Calculated properties

MnRhCoGe in F-43m, -1% uniaxial strain along [111] / LDA / magnetic moment 1.24 μB per atom; vs observed: MnRhCoGe (LiMgPdSn-type (Y-type) cubic Heusler, F-43m): saturation moment per atom 1.225 μB (5 K, vibrating sample magnetometry up to 50 kOe)
C13H17Cl2N5O2Pt in P-1, triclinic / rVV10 / volume 10.5 Å³ per atom; vs observed: volume 11.02 Å³/atom (301 K, diffraction)
lead zirconate (PbZrO3) in R-3c, rhombohedral / RPA@r2SCAN / formation energy -2.68 eV per atom
AcAgSeO6 in P312, trigonal / MACE-MPA-0 (machine-learned potential) / formation energy -1.39 eV per atom